Compound	Symmetry	Case	Method	Remark	V/N [Å³/atom]	measured
Cu3TaSe3S	R3m, no. 160	-	PET-OMAD-S (machine-learned potential)	-	21.4	-
Al4TeSeS2	P3m1	-	PBE+D3(BJ)	-	24.3	-
YSc2InN4	R-3m, no. 166	-	PET-MAD-S 1.6+D3(BJ) (machine-learned potential)	-	12.3	-
B2 CoAl	Pm-3m, no. 221	(001) plane strained biaxially by -1%	PBEsol	-	11.2	-
Te	Pm-3m, no. 221	-	PBEsol	-	31.2	Te (P3121): volume = 33.99 Å³/atom (diffraction)
ZnCuMn4O8	F-43m, no. 216	-	MACE-MPA-0 (machine-learned potential)	-	11.2	-
MoSSe	P-6m2, no. 187	(0001) plane strained biaxially by +1.5%	GFN1-xTB (tight binding)	doubtful: it relaxed to a cell whose proportions differ from the given one's by over 8%	19.5	-
YScTaNbO8	P2, no. 3	under uniaxial strain of -1.2% in the [001] direction	PET-OMat-S (machine-learned potential)	-	12.5	-
TaNbC2	P-6m2, no. 187	-	LDA	-	12.7	-
antiperovskite Ca3PbO	Pm-3m, no. 221	at p = 1 GPa	rSCAN	-	22.4	Ca3PbO (Pm-3m) at ambient pressure: volume = 22.77 Å³/atom (diffraction)
As4SeS	P-3m1	-	optB88-vdW	-	22.6	-
CuAu-ordered InGaP2	P-4m2	-	SevenNet-l3i5 (machine-learned potential)	-	23.5	-
BaCaLuAsO6	P42/mmc, no. 131	-	PET-OMat-S (machine-learned potential)	-	13.1	-
B2 CoGa	Pm-3m, no. 221	-	PET-OMat-S (machine-learned potential)	-	12.0	volume = 11.92 Å³/atom (diffraction)
Ba2ZrTiO6	P4mm, no. 99	under uniaxial strain of +2% in the [100] direction	PET-MAD-S 1.6 (machine-learned potential)	-	14.1	-
ScNi2	Fd-3m	-	SevenNet-l3i5 (machine-learned potential)	-	13.7	volume = 13.84 Å³/atom (diffraction)
Sb8Se3Te	P3m1, no. 156	-	PBE+D3(BJ)	-	28.1	-
Li2SnBr4Cl2	I4/mmm	-	MACE-MPA-0 (machine-learned potential)	-	31.0	-
WMo2C3	P-6m2, no. 187	under uniaxial strain of -1% in the [1-100] direction	r2SCAN	-	10.3	-
Fe3PtNi2	C2/m, no. 12	(001) plane strained biaxially by +2%	PET-OMat-S (machine-learned potential)	-	12.4	-
SnGe	Pmna, no. 53	(001) plane strained biaxially by +0.5%	WC	-	29.3	-
Pb2TiSnO6	P4/mmm, no. 123	-	LDA	-	12.6	-
anti-PbCl2-type Cs2Se	-	initial structure: P21/c	r2SCAN	-	44.9	-
B2 VMn	-	-	LDA	-	11.1	volume = 12.19 Å³/atom (diffraction)
ScCo2	Fd-3m	-	PBEsol	-	13.0	volume = 13.63 Å³/atom (diffraction)
PbZnTe2	I4/mcm, no. 140	at p = 2 GPa	PBEsol	-	26.0	-
V2O5	C2/m, no. 12	-	PET-OMAD-S (machine-learned potential)	-	12.8	volume = 12.42 Å³/atom (diffraction)
Ga2CS	R3m, no. 160	under uniaxial strain of +1% in the [0001] direction	AM05	-	16.3	-
HfNbC2	Imma	-	PBE	-	11.9	-
Hf3Nb2N5	R-3m, no. 166	at p = 12 GPa	PET-OMAD-S (machine-learned potential)	-	10.6	-
BaSrTi2O6	Fm-3m, no. 225	(001) plane strained biaxially by +1.5%	LDA	-	12.2	-
FeSi-type RuSi	P213	-	PBE	-	13.3	-